Calculated properties

Within DFT (r2SCAN), H in an interstitial position in Pt₁₅Ba₂K₆ (R3̄m) (remark: in a cell of 23 atoms) is found to have a binding energy for single-H insertion of 0.58 eV and an effective volume of one added hydrogen atom of 2.7 Å³.
Within r²SCAN, of the electrons alone, at long wavelengths, InSc₃O₆ (R3) is found to have an optical birefringence of 0.069 and a refractive index of 2.086.
Be₃ZnCd₄S₈ (P1) was studied in r²SCAN+rVV10, where its ρ equals 4.22 g/cm^3, its ΔE vs. competing phases equals 24 meV atom⁻¹ and its crystal binding energy relative to isolated atoms equals 3.66 eV per atom.
Within DFT (r2SCAN), FeGa2 (P4/mmm) is found to have a volume of 15.6 Å³/atom.
PtTiS4 (P3m1) was studied in r²SCAN+rVV10, where its volume equals 19.7 Å³/atom.
Ta₂Ti₂C₂Sb(0001) surface (P6₃/mmc) was studied in DFT (r2SCAN), where its surface energy γ equals 0.98 J m-2.
Ni₄CrW₃B₄ (Pmn2₁) was studied in DFT (r2SCAN) (remark: the magnetic order is undecided), where its maximum magnetic moment on an individual atom equals 2.04 μ_B, its volume magnetization μ_0M equals 0.00 T, its magnitude of the spin polarization at the Fermi level equals 0.00 % and its energy gain of the FM state over the most stable alternative spin configuration equals -4 meV per magnetic atom.
BiNaK₂O₄ (P2/c) was studied in r²SCAN+rVV10, where its net magnetization equals 0.00 μB per atom.
Within DFT (r2SCAN), Li5Ru4O12 (P2/m) is found to have a formation enthalpy of -1.52 eV per atom.
Within DFT (r2SCAN), Ga₂V₂Ti₄Ge₄C₃ (C2) is found to have a calculated energy gap of 0.00 eV.
Al₃₁ZnAs₃₁Po (Cm) was studied in r²SCANh, where its net magnetization equals 0.00 μB per atom.
Na₆Sn₂B₄O₁₆S (Fd3̄) was studied in DFT (r2SCAN), where its ρ equals 3.39 g/cm^3, its ΔE vs. competing phases equals -7 meV atom⁻¹ and its crystal binding energy relative to isolated atoms equals 5.18 eV per atom.
Within DFT (r2SCAN), NaCl-type LaP is found to have a volume of 28.0 Å³/atom. Measurements on LaP (Fm-3m) find a volume of 27.18 Å³/atom (diffraction).
Hf₂Lu₂O₇(110) surface (Ama2) (against: InP) was studied in DFT (r2SCAN), where its semilocal ionisation potential IP = E_vac − E_V equals 6.71 eV and its E_vac − E_CBM (semilocal DFT) equals 2.50 eV.
Within r²SCAN+U, Na2FeAlO4 (I-4) is found to have a net magnetization of 0.62 μB per atom.
TaNiNdCaO₆ (Pc) was studied in r²SCAN+U, where its rigidity modulus equals 78 GPa and its E-modulus equals 202 GPa.
Within hybrid DFT (HSE06), Ni₅Mg₈O₁₆ (Pmmm) is found to have a formation enthalpy of -2.03 eV per atom.
Hg2GeTe4 (I-4) was studied in r²SCAN with spin-orbit coupling, where its valence-band-edge spin splitting calculated with r²SCAN equals 8 meV, its coefficient of the k-linear term in the valence-band-edge spin splitting calculated with r2SCAN equals 0.76 eV Å, its relative weight of the Rashba component in the r2SCAN valence-band-edge spin texture equals 0.00 %, its CBM spin splitting (r2SCAN) equals 2 meV and its coefficient of the k-linear term in the conduction-band-edge spin splitting calculated with r2SCAN equals 0.46 eV Å.
Co₃ErSi₂ (Imma) was studied in DFT (r2SCAN), where its formation enthalpy equals -0.63 eV per atom.
Within r²SCAN+rVV10, ZnAg₂SiSe₄ (I222) is found to have a formation enthalpy of -0.43 eV per atom.
Sc₃GeSe₂ (Immm) was studied in DFT (r2SCAN), where its ρ equals 4.90 g/cm^3, its ΔE vs. competing phases equals -19 meV atom⁻¹, its crystal binding energy relative to isolated atoms equals 5.11 eV per atom and its Fermi-level density of states equals 0.31 per eV per atom.
LaSr₂N₂Cl (P3̄m1) was studied in hybrid DFT (HSE06), where its calculated energy gap equals 2.02 eV.
InPtMg₂(101̄2) surface (P6₃/mmc) was studied in DFT (r2SCAN), where its surface energy γ equals 0.96 J m-2.
TaInCaSrO₆ (Pc) was studied in DFT (r2SCAN), where its formation enthalpy equals -2.97 eV per atom.